Simulation summary

| Compound | Space group | System | Functional | Result | experiment |
|---|---|---|---|---|---|
| Ca$_5$Co$_3$Ge$_4$O$_{16}$ | P$\bar{1}$ | - | r2SCAN | maximum spin magnetic moment on a single atom 2.700 μB | - |
| ordered BaZr$_{0.5}$Ti$_{0.5}$O$_3$ | Fm$\bar{3}$m | - | MACE-MPA-0 (machine-learned potential) | lowest Γ-point phonon frequency excluding acoustic modes (imaginary reported as negative) 59.31 1/cm | - |
| rutile magnesium fluoride | P4$_2$/mnm | - | PBE | static k value 5.4 | static permittivity 5.289 (powder, 300 K, capacitance at 1 kHz) |
| orthorhombic niobium oxyphosphate | - | - | MACE-MPA-0+D3(BJ) (machine-learned potential) | formation energy per atom -2.60 eV/atom | - |
| SiMo | Pm$\bar{3}$m | - | PBE | V/N 14.1 A^3/atom | - |
| InGaAlN3 | Cmc21 | +0.5% biaxial strain in the (010) plane | CHGNet 0.3.0 (machine-learned potential) | V/N 12.7 A^3/atom | - |
| GeSi$_2$O$_6$ | C222 | under uniaxial strain of -1.5% in the [001] direction | PBEsol | total energy per atom referenced to zero strain 0.721 meV atom⁻¹; σ$_{uniaxial}$ (tensile > 0) -1.002 GPa | - |
| Ti$_3$Pt$_3$Ge$_2$Si | P3m1 | - | PBE | V/N 17.6 A^3/atom | - |